[r²SCAN] tetragonal Ti4AuAg (space group P4/mmm): unit cell dimension a = 2.981 angstrom, lattice constant c = 11.51 angstrom
[r²SCAN] D024 TiPt3 (space group P63/mmc), Bi substituting for Ti (site 2 of 2), 1 in 12: unit cell dimension a = 5.574 angstrom, lattice constant c = 9.093 angstrom, mean distance between the dopant and its 12 nearest neighbours = 2.882 angstrom, ΔV/V (per-atom volumes) = 1.434 %
[r²SCAN] AgInSeTe (space group R3m), S substituting for Te, 1 in 7: unit cell dimension a = 4.446 angstrom, lattice constant c = 21.42 angstrom, mean distance between the dopant and its 4 nearest neighbours = 2.445 angstrom, ΔV/V (per-atom volumes) = -2.434 %
[r²SCAN] orthorhombic SrCa3Ag4 (space group Pmm2): unit cell dimension a = 4.186 angstrom, lattice constant b = 4.660 angstrom, lattice constant c = 11.48 angstrom
[r²SCAN] Mg2CrMn3S8 (space group R-3m), As substituting for S (next to 1 Mg and 3 Mn), 1 in 16: unit cell dimension a = 7.264 angstrom, lattice constant c = 17.84 angstrom, mean distance between the dopant and its 4 nearest neighbours = 2.518 angstrom, ΔV/V (per-atom volumes) = 0.441 %
[PBEsol] cubic MgCeNi4 (space group F-43m), point defect Li_Mg, 1 in every 8 substituted: unit cell dimension a = 6.917 angstrom, mean distance between the dopant and its 16 nearest neighbours = 2.882 angstrom, ΔV/V (per-atom volumes) = -0.404 %
[r²SCAN] cubic MnAuCuAl (space group F-43m): unit cell dimension a = 6.158 angstrom
[r²SCAN] rhombohedral BiFeO3 (space group R3c), Mo substituting for Fe, 1 in 6: unit cell dimension a = 5.606 angstrom, lattice constant c = 13.92 angstrom, mean distance between the dopant and its 6 nearest neighbours = 2.064 angstrom, ΔV/V (per-atom volumes) = 1.391 %
[r2SCAN+rVV10] monoclinic PdTeO3 (space group P21/m): unit cell dimension a = 3.885 angstrom, lattice constant b = 6.245 angstrom, lattice constant c = 6.397 angstrom, crystallographic density D_x = 6.190 g/cm³, avg. NN distance r_NN = 1.929 angstrom, cell angle beta (conventional cell) = 102.9 deg
[r²SCAN] tetragonal CaPtIn5 (space group P4/mmm), point defect Zn_Pt, 1 in every 4 substituted: unit cell dimension a = 4.721 angstrom, lattice constant c = 7.540 angstrom, mean distance between the dopant and its 8 nearest neighbours = 2.831 angstrom, ΔV/V (per-atom volumes) = 1.100 %
[r2SCAN+D3(BJ)] trigonal Nb3W9S17ClTe6 (space group P31m): unit cell dimension a = 5.700 angstrom, lattice constant c = 25.22 angstrom
[r²SCAN] Y2RuNi (space group Fm-3m): unit cell dimension a = 6.767 angstrom
[r²SCAN] tetragonal NbPd9Al2 (space group P4/mmm), point defect In_Pd (site 2 of 4), 1 in every 36 substituted: unit cell dimension a = 3.902 angstrom, lattice constant c = 11.73 angstrom, mean distance between the dopant and its 12 nearest neighbours = 2.801 angstrom, ΔV/V (per-atom volumes) = 0.720 %
[r²SCAN] orthorhombic HfMoN2 (space group Pnma): unit cell dimension a = 5.481 angstrom, lattice constant b = 3.025 angstrom, lattice constant c = 10.46 angstrom, crystallographic density D_x = 11.59 g/cm³, avg. NN distance r_NN = 2.153 angstrom, closest atom–atom distance = 2.108 angstrom
[r²SCAN] monoclinic Ti2CoCu3Al2 (space group Pm), point defect Hg_Al (5-fold site), 1 in every 8 substituted: unit cell dimension a = 5.674 angstrom, lattice constant b = 3.276 angstrom, lattice constant c = 5.840 angstrom, ΔV/V (per-atom volumes) = 1.446 %
[r²SCAN] rhombohedral SrZrN2 (space group R-3m): unit cell dimension a = 3.377 angstrom, lattice constant c = 17.77 angstrom; vs experiment: a = 3.373, c = 17.676 Å (powder X-ray diffraction)
[r²SCAN] cubic mercuric telluride (space group F-43m): unit cell dimension a = 6.573 angstrom; vs experiment: a = 6.46 Å (coloradoite, cubic)
[r²SCAN] Pb6Sn2Se3Te5 (space group Amm2): unit cell dimension a = 4.502 angstrom, lattice constant b = 9.005 angstrom, lattice constant c = 25.43 angstrom
[r²SCAN] monoclinic InGa4Al3Sb8 (space group Cm), point defect As_Sb (site 2 of 8), 1 in every 24 substituted: unit cell dimension a = 7.571 angstrom, lattice constant b = 4.372 angstrom, lattice constant c = 28.68 angstrom, mean distance between the dopant and its 4 nearest neighbours = 2.582 angstrom, ΔV/V (per-atom volumes) = -0.932 %
[r2SCAN+D3(BJ)] monoclinic MoVS3Se (space group Pm): unit cell dimension a = 5.562 angstrom, lattice constant b = 3.202 angstrom, lattice constant c = 12.26 angstrom, crystallographic density D_x = 4.898 g/cm³, avg. NN distance r_NN = 2.375 angstrom, cell angle beta (conventional cell) = 90.62 deg
[r2SCAN+D3(BJ)] triclinic Nb2W2S7Se (space group P1), point defect I_S (site 6 of 7), 1 in every 28 substituted: unit cell dimension a = 3.281 angstrom, lattice constant b = 5.688 angstrom, lattice constant c = 12.85 angstrom, mean distance between the dopant and its 3 nearest neighbours = 2.777 angstrom, ΔV/V (per-atom volumes) = 1.767 %
[PBEsol] monoclinic gold(III) phosphate (space group C2/c), point defect Se_O (site 2 of 2), x_Se = 12.5%: unit cell dimension a = 7.333 angstrom, lattice constant b = 7.165 angstrom, ⟨d_NN⟩ at the dopant site = 2.190 angstrom, ΔV/V (per-atom volumes) = 13.36 %
[r²SCAN] orthorhombic Ti7VSi8 (space group Pmmm), point defect As_Si (next to 4 Si, 7 Ti and 1 V), 1 in every 16 substituted: unit cell dimension a = 4.294 angstrom, lattice constant b = 7.160 angstrom, lattice constant c = 7.497 angstrom, mean distance between the dopant and its 12 nearest neighbours = 2.812 angstrom, ΔV/V (per-atom volumes) = 1.642 %
[r²SCAN] triclinic AgMnInTe3 (space group P1): unit cell dimension a = 4.540 angstrom, lattice constant b = 6.445 angstrom, lattice constant c = 7.855 angstrom